Calculated properties

| crystal | symmetry | case | theory | result | measured |
|---|---|---|---|---|---|
| SnCuP₂ | No. 122 | - | GGA-PBE | cell parameter a 5.555 Å; lattice parameter c 11.20 Å; crystallographic density Dx 4.691 g/cm3; mean nearest-neighbour distance 2.351 Å; minimum interatomic distance 2.281 Å | - |
| SnZnMgGeO₆ | No. 146 | - | GGA-PBEsol | cell parameter a 5.150 Å; lattice parameter c 13.90 Å | - |
| NbTiGe₄ | No. 22 | - | GGA-PBEsol | cell parameter a 4.984 Å; lattice constant b 8.575 Å; lattice parameter c 8.805 Å; crystallographic density Dx 7.613 g/cm3; mean nearest-neighbour distance 2.622 Å; minimum interatomic distance 2.615 Å | - |
| Si₃CSn₂ | No. 156 | - | GGA-PBEsol | cell parameter a 3.857 Å; lattice parameter c 9.638 Å | - |
| AlInAg₂Se₄ | No. 82 | Ga substitutional on Al, on 1 of 4 sublattice sites | GGA-PBEsol | cell parameter a 5.989 Å; lattice parameter c 11.46 Å; mean dopant–neighbour distance over the 4 closest atoms 2.426 Å; ΔV_atom/V_atom 0.129 % | - |
| Sb₂SeTe₂ | No. 160 | - | PBE+D3(BJ) | cell parameter a 4.190 Å; lattice parameter c 58.53 Å; crystallographic density Dx 6.469 g/cm3; mean nearest-neighbour distance 2.968 Å; mean spacing of neighbouring layers 9.755 Å | - |
| Ti₂Zr₃Si₃ | No. 193 | Hf substitutional on Ti, Hf doping level: 25% | r²SCAN | cell parameter a 7.832 Å; lattice parameter c 5.378 Å; mean dopant–neighbour distance over the 8 closest atoms 2.764 Å; ΔV_atom/V_atom 1.948 % | - |
| CuSnO2 | P4mm | - | PBE+D3(BJ) | cell parameter a 3.862 Å | - |
| Pt₂NaSe₃ | No. 186 | Sb substitutional on Se (site 2 of 2), on 1 of 12 sublattice sites | GGA-PBEsol | cell parameter a 7.478 Å; lattice parameter c 11.20 Å; mean dopant–neighbour distance over the 3 closest atoms 2.582 Å; ΔV_atom/V_atom 0.812 % | - |
| InBN2 | P3m1 | - | GGA-PBEsol | cell parameter a 3.040 Å; lattice parameter c 5.189 Å; crystallographic density Dx 6.143 g/cm3; mean nearest-neighbour distance 1.702 Å; In–neighbour distance averaged over the 4 closest atoms 2.077 Å | - |
| Zr₅Ge₃ | No. 193 | Sn substitutional on Ge, Sn doping level: 8.33% | GGA-PBEsol | cell parameter a 8.042 Å; lattice parameter c 5.581 Å; mean dopant–neighbour distance over the 11 closest atoms 2.993 Å; ΔV_atom/V_atom 1.285 % | - |
| TiS₃ | No. 11 | - | r2SCAN+D3(BJ) | cell parameter a 4.974 Å; lattice constant b 3.400 Å; lattice parameter c 8.767 Å; conventional unit cell angle β 97.36 deg | a = 4.948, b = 3.379, c = 8.748 Å (single crystal, single-crystal X-ray diffraction, on the paper's own axes) |
| SiGe | No. 8 | Co substitutional on Si (site 4 of 6), Co doping level: 16.7% | GGA-PBE | cell parameter a 16.82 Å; lattice constant b 3.983 Å; lattice parameter c 7.905 Å; mean dopant–neighbour distance over the 4 closest atoms 2.271 Å; ΔV_atom/V_atom -2.788 % | - |
| SnMgP₂ | No. 156 | O substitutional on P (next to 1 Mg and 3 Sn), on 1 of 18 sublattice sites | GGA-PBE | cell parameter a 4.155 Å; lattice parameter c 6.701 Å; mean dopant–neighbour distance over the 4 closest atoms 2.359 Å; ΔV_atom/V_atom -2.562 % | - |
| HgZnS2 | P3m1 | - | GGA-PBE | cell parameter a 4.023 Å; lattice parameter c 20.00 Å | - |
| rhombohedral BiFeO3 | R3c | - | GGA-PBE | cell parameter a 5.622 Å; lattice parameter c 14.04 Å | a = 5.58, c = 13.867 Å (rhombohedrally distorted perovskite, bulk, hexagonal axes) |
| MoW₃Se₈ | No. 187 | - | PBE+D3(BJ) | cell parameter a 3.279 Å; lattice parameter c 25.55 Å | - |
| TiZrSi₄ | No. 38 | - | GGA-PBEsol | cell parameter a 3.605 Å; lattice constant b 3.592 Å; lattice parameter c 14.02 Å; crystallographic density Dx 4.600 g/cm3; mean nearest-neighbour distance 2.526 Å; minimum interatomic distance 2.400 Å | - |
| Nb₂TaSe₆ | No. 12 | - | PBE+D3(BJ) | cell parameter a 17.88 Å; lattice constant b 3.426 Å; lattice parameter c 6.102 Å; crystallographic density Dx 7.470 g/cm3; mean nearest-neighbour distance 2.572 Å; conventional unit cell angle β 90.34 deg | - |
| Au5Sb | R32 | Cd substituting for Sb, 1 in 4 | GGA-PBEsol | cell parameter a 5.079 Å; lattice parameter c 14.40 Å; mean dopant–neighbour distance over the 12 closest atoms 2.912 Å; ΔV_atom/V_atom -1.442 % | - |
| AlGa₂In₃P₆ | No. 156 | Pb substitutional on Ga (site 1 of 2), on 1 of 6 sublattice sites | r²SCAN | cell parameter a 4.055 Å; lattice parameter c 19.81 Å; mean dopant–neighbour distance over the 4 closest atoms 2.713 Å; ΔV_atom/V_atom 2.389 % | - |
| diaspore (HAlO₂) | - | - | GGA-PBEsol | cell parameter a 9.411 Å; lattice constant b 2.847 Å; lattice parameter c 4.361 Å; crystallographic density Dx 3.410 g/cm3; mean nearest-neighbour distance 1.368 Å; minimum interatomic distance 1.038 Å | a = 9.425, b = 2.845, c = 4.401 Å (diffraction, on the paper's own axes), density = 3.4 g/cm³ (diaspore, specific gravity) |
| Bi₂Sb₂Se₃Te₃ | No. 6 | - | PBE+D3(BJ) | cell parameter a 7.272 Å; lattice constant b 4.200 Å; lattice parameter c 10.00 Å; crystallographic density Dx 7.177 g/cm3; mean nearest-neighbour distance 2.942 Å; conventional unit cell angle β 104.0 deg | - |
| BN | No. 187 | C substitutional on N (site 1 of 2), C doping level: 4.17% | r2SCAN+rVV10 | cell parameter a 2.510 Å; lattice parameter c 6.444 Å; mean dopant–neighbour distance over the 3 closest atoms 1.509 Å; ΔV_atom/V_atom 0.591 % | - |